Calculated properties

| crystal | space group | functional | result | lab value |
|---|---|---|---|---|
| hedenbergite (CaFeSi2O6) | - | PBE0 | elastic stiffness constant C33 258 GPa; elastic stiffness constant C44 66.8 GPa; elastic stiffness constant C66 22.6 GPa | - |
| perovskite potassium copper fluoride | I4/mcm, tetragonal | DFT (r2SCAN) | calculated smallest direct gap 1.35 eV | - |
| rhombohedral thorium(IV) nitride | R-3m, rhombohedral | revTPSS | formation energy per atom -1.63 eV atom⁻¹ | formation enthalpy -1315 kJ/mol (298 K) |
| Ti3SiC2 | P63/mmc | PBE+D3 | volume 11.7 A^3/atom | volume 12.06 Å³/atom (diffraction) |